formula	space group	system	theory	result	experimental value
SnHgK	P6₃/mmc	-	r²SCAN+rVV10	ΔEf -0.20 eV atom⁻¹	-
SnSO₄	Pnma	-	HSE06	calculated direct band gap 5.25 eV; calculated band gap in the presence of spin-orbit coupling 4.90 eV; theoretical density 3.81 g cm⁻³; formation energy with respect to competing phases 16 meV atom⁻¹	density 4.15 g/cm³ (experimental, not X-ray)
RaRh2Ge2	I4/mmm	-	PBEsol	ρ(300 K) for 8 nm × 8 nm wire 26.2 uOhm cm	-
Th2O2NCl	Pmmn	-	r²SCAN+rVV10	theoretical density 8.95 g cm⁻³; cohesive energy 7.43 eV atom⁻¹	-
BaO	Cmcm	-	r2SCAN	electron DOS mass 0.95 m_e; lightest principal electron mass 0.48 m_e; maximum directional electron effective mass 0.69 m_e; energy separation to the next conduction band at the CBM 1.03 eV; hole DOS mass 3.44 m_e; effective hole mass mh* along the direction of smallest mass 1.40 m_e	BaO (phase not stated): electron mass 0.86 m_e (500 to 700 K, polaron, Hall mobility)
NbCl4	C2/m	-	r²SCAN+D4	atomic volume 25.0 Å³ per atom	volume 24.57 Å³/atom (diffraction)
ordered SiNI₀.₅Br₀.₅	Pc	-	DD-r²SCANH with spin-orbit coupling	energy by which the lowest direct gap exceeds the band gap with the DD-r2SCANH functional 0.00 eV	-
TlTiZrC	P3̄m1	-	r2SCAN	net magnetization 0.00 μB/atom	-
NbTaNF₇	Ima2	-	r²SCAN+D4	net magnetization 0.00 μB/atom	-
MgTb₄O₄Cl₆	P3̄m1	-	r2SCAN	atomic volume 21.0 Å³ per atom	-
K₂Ti₂O₅·2H₂O	C2/m	-	r²SCAN+rVV10	ΔEf -2.22 eV atom⁻¹	-
Na3AsO2S2	Cm	-	r²SCAN+rVV10	ΔEf -1.39 eV atom⁻¹	-
PrSbTe	P4/nmm	-	r²SCAN+rVV10, at 300 K with vibrations	equilibrium volume at 300 K (r2SCAN + phonons) 30.59 Å³ per atom	-
orthorhombic TaLaO₄	-	-	r2SCAN	theoretical density 7.76 g cm⁻³; formation energy with respect to competing phases -49 meV atom⁻¹; cohesive energy 7.39 eV atom⁻¹	-
Ga₂GeS	I4̄2d	-	r2SCAN	clamped-ion dielectric permittivity ε(∞) 11.15; lowest zone-centre optical mode frequency 79 1/cm; wavenumber of the highest vibrational mode at the Brillouin zone center with TO–LO splitting 313 1/cm	-
Rb2PoO3	P21/c	temperature: 300, mass of: Rb, mass: 23.0	Boltzmann equation in r²SCAN, with Rb's mass set to 23	orientation-averaged phonon thermal conductivity at 300 K from the Boltzmann transport equation using r²SCAN and a modified mass for one element 1.11 W/m·K; phonon thermal conductivity κph in the highest-κ direction at 300 K, from the Boltzmann equation with r2SCAN and a modified mass for one element 1.23 W/m·K; lattice thermal conductivity along the least conductive direction at 300 K (BTE, r2SCAN, one element's atomic mass modified) 0.91 W/m·K; ratio of κph along the most conductive direction to that along the least conductive at 300 K with one element assigned a different mass (Boltzmann transport, r²SCAN meta-GGA) 1.35; orientationally averaged lattice thermal conductivity κl at 300 K with monoisotopic elements and mass substitution on one species (Peierls–Boltzmann equation, r2SCAN) 1.12 W/m·K; average frequency-normalised phonon broadening at 300 K from Boltzmann transport in r2SCAN with a modified mass for one element 4.5 %	-